Calculated properties

At the PBE level, RuFeAl<sub>2</sub> (P4/mmm) (at 6 GPa) shows an electronic DOS in a window of about ±0.2 eV centered on the Fermi energy of 0.901 states/eV per atom, an average v<sub>F</sub> of 3.606 10⁵ m/s, a degree of spin polarisation around E<sub>F</sub> of -45.56 % and a maximum local spin moment of 0.787 μB.

At the GFN1-xTB (tight binding) level, Ti8C5 (R-3m) shows a V/N of 11.8 Å3/atom.

At the PBEsol level, VAu<sub>4</sub> (I4/m) (+2.4% biaxial strain in the (110) plane, other dimensions held) shows an electronic DOS in a window of about ±0.2 eV centered on the Fermi energy of 1.050 states/eV per atom, a degree of spin polarisation around E<sub>F</sub> of 66.98 % and a maximum local spin moment of 2.022 μB. When unstrained VAu4 (I4/m) is measured, the ordered moment is 1 μB (for V, pulsed-field magnetization).

According to PET-OMat-S (machine-learned potential), InGa<sub>2</sub>Sb<sub>3</sub> (P3m1) has a compression modulus of 40 GPa.

According to SevenNet-0 (machine-learned potential), Y<sub>4</sub>AlN<sub>5</sub> (I4/mmm) (on the lattice of Sc4AlN5) (remark: without LO-TO splitting) has a highest Γ-point phonon frequency of 952 1/cm.

According to LDA, MnP-type nickel monosilicide (-1.6% biaxial strain in the (010) plane) has an electronic DOS in a window of about ±0.2 eV centered on the Fermi energy of 0.234 states/eV per atom and an average in-plane stress (tensile positive) of -3.202 GPa.

According to r2SCAN, TiWO<sub>4</sub> (I-4m2) (-0.75% biaxial strain in the (001) plane) has a V/N of 10.8 Å3/atom.

At the PBEsol level, SnSi<sub>5</sub>C<sub>6</sub> (Pm) (-0.75% biaxial strain in the (001) plane) (remark: doubtful) shows a hole eff. mass (directional harmonic avg.) of 0.569 m_e.